Simulation summary

- Zr7P4 in C2/m: RPBE//rev-vdW-DF2 (remark: not checked against measurements) E_form (from solid Zr and black phosphorus) -1.2 eV per atom
- B2Nb3 in #127: rev-vdW-DF2 (remark: not checked against measurements) E_form -0.7 eV per atom
- Ta2O5 in C2/m: RPBE//rev-vdW-DF2 (remark: not checked against measurements; has imaginary modes) E_form -2.7 eV per atom; vs experiment: Ta2O5 (phase not stated): formation enthalpy -486 kcal/mol (298 K)
- O2Rh in #136: r²SCAN+rVV10//rev-vdW-DF2 (remark: not checked against measurements; open d shells are described poorly without a U) E_form -1.0 eV per atom; vs experiment: formation enthalpy -245 kJ/mol, or -0.846 eV per atom (extrapolated from measurements at 850 to 1,050 K, at 298 K, from a solid-state electrochemical cell's emf)
- AlB2-type B2V: RPBE//rev-vdW-DF2 (remark: not checked against measurements) E_form -0.7 eV per atom; vs experiment: formation enthalpy -203.9 kJ/mol (hexagonal)
- N6Ta5 in #193: optB86b-vdW on r²SCAN geometries E_form -1.3 eV per atom
- BPd3 in #62: rev-vdW-DF2 (remark: not checked against measurements; counts from a falsely ferromagnetic state of an element) E_form -0.3 eV per atom
- HfP2 in #62: r²SCAN+rVV10//rev-vdW-DF2 (remark: not checked against measurements) E_form (from solid Hf and black phosphorus) -1.0 eV per atom
- PdP2 in C2/c: RPBE//rev-vdW-DF2 (remark: not checked against measurements; counts from a falsely ferromagnetic state of an element) E_form (from solid Pd and black phosphorus) -0.5 eV per atom
- CdCl2-type Cl2Ni: r²SCAN+rVV10//rev-vdW-DF2 (remark: not checked against measurements; open d shells are described poorly without a U) E_form -1.2 eV per atom; vs experiment: formation enthalpy -75.5 kcal/mol (298 K)
- Al3Ru2 in #139: r²SCAN+rVV10 on rescaled r²SCAN geometries E_form -0.8 eV per atom
- TiF2 in Fm-3m: RPBE//rev-vdW-DF2 (remark: not checked against measurements; open d shells are described poorly without a U) E_form -2.6 eV per atom
- AlN2Ti in #141: RPBE on rescaled r²SCAN geometries E_form -1.1 eV per atom
- Pd9Si2 in #62: RPBE//rev-vdW-DF2 (remark: counts from a falsely ferromagnetic state of an element) E_form -0.4 eV per atom
- F4Pd in #43: r²SCAN+rVV10//rev-vdW-DF2 (remark: not checked against measurements; counts from a falsely ferromagnetic state of an element) E_form -1.4 eV per atom
- Al9Rh2 in #14: optB88-vdW//rev-vdW-DF2 E_form -0.5 eV per atom
- Ir3Si in #140: rev-vdW-DF2 E_form -0.3 eV per atom; vs experiment: formation enthalpy -36.7 kcal/mol, or -0.398 eV/atom (298 K)
- V3B4 in Immm: rev-vdW-DF2 (remark: not checked against measurements) E_form -0.8 eV per atom; vs experiment: formation enthalpy -486.6 kJ/mol (298 K)
- skutterudite IrP3: optB88-vdW//rev-vdW-DF2 (remark: not checked against measurements) E_form (from solid Ir and black phosphorus) -0.6 eV per atom
- B2Ta in #191: PBEsol on r²SCAN geometries E_form -0.7 eV per atom; vs experiment: formation enthalpy -209.3 kJ/mol (hexagonal)
- O8Ta3 in #51: RPBE//rev-vdW-DF2 (remark: not checked against measurements; open d shells are described poorly without a U) E_form -2.5 eV per atom
- MnP-type IrSi in Pnma: optB88-vdW//rev-vdW-DF2 in VASP E_form -0.6 eV per atom; vs experiment: formation enthalpy -134 kJ/mol (298 K)
- β-I2Pt: r²SCAN+rVV10//rev-vdW-DF2 (remark: not checked against measurements) E_form (from solid Pt and I₂ gas) -0.4 eV per atom
- BRh in #194: r²SCAN+rVV10//rev-vdW-DF2 (remark: not checked against measurements) E_form -0.4 eV per atom